First-principles data

Compound  Space group  System  Functional  Average volume per atom [Å^3/atom]  observed
rhombohedral CS14  R-3m, no. 166  pressure: 2 GPa  r2SCAN+D3(BJ)  22.7  CS14 (R-3m) at ambient pressure: volume 25.30 Å³/atom (diffraction)
rhombohedral Pb3Sn2SSe4  R3m, no. 160  biaxially strained by -3% in the (0001) plane  MACE-MPA-0 (machine-learned potential)  27.9  -